SrO₂ (Immm, No. 71), at p = 7.5 GPa | vdW-DF3-opt2 | volume: 14 Å³ per atom [measured: SrO2 (I4/mmm) at ambient pressure: volume 13.76 Å³/atom (diffraction)]
AlSb (P4₂/mnm, No. 136) | HSE | volume: 31 Å³ per atom [measured: AlSb (F-43m): volume 28.86 Å³/atom (diffraction)]
ordered TiSi₀.₅Sn₀.₅ (I4̄m2, No. 119) | optPBE-vdW | volume: 17 Å³ per atom
Rb₂SnCl₄Br₂ (I4/mmm, No. 139) | r²SCAN | volume: 31 Å³ per atom
In₂B₃As₃Sb₂ (Imm2, No. 44), at p = 16 GPa | mBEEF | volume: 18 Å³ per atom
Si₄CGe₃ (Amm2, No. 38) | GGA-PBEsol | volume: 18 Å³ per atom
ordered In₀.₂₅Al₀.₇₅P₀.₅As₀.₅ (R3m, No. 160) | r²SCAN | volume: 23 Å³ per atom
P (P3̄m1, No. 164) | optPBE-vdW | volume: 23 Å³ per atom [measured: P (Cmce): volume 19.03 Å³/atom (293 K, diffraction)]
KTlGe (P6̄m2, No. 187) | r2SCAN+rVV10 | volume: 33 Å³ per atom
Zr2RuSi2 (P4/mbm) | r²SCAN | volume: 17 Å³ per atom
Ba₆Co₂NiGe₃ (Cm, No. 8) | PET-OMat-S (machine-learned potential) | volume: 35 Å³ per atom
CaMg₂Sb₂ (P3̄m1, No. 164), at p = 6 GPa | PET-OMAD-S (machine-learned potential) | volume: 25 Å³ per atom [measured: CaMg2Sb2 (P-3m1) at ambient pressure: volume 28.51 Å³/atom (diffraction)]
Ca2MgO3 (Immm), at 1.5 GPa | r²SCAN | volume: 12 Å³ per atom
ReCrB2 (Amm2) | PET-OMat-S (machine-learned potential) | volume: 9 Å³ per atom
SrHfV₂O₈ (C2/m, No. 12), under uniaxial strain of -0.75% in the [001] direction | PET-OMat-S (machine-learned potential) | volume: 16 Å³ per atom
Cs₂K₂GaI₅ (C2, No. 5) | GGA-PBEsol | volume: 47 Å³ per atom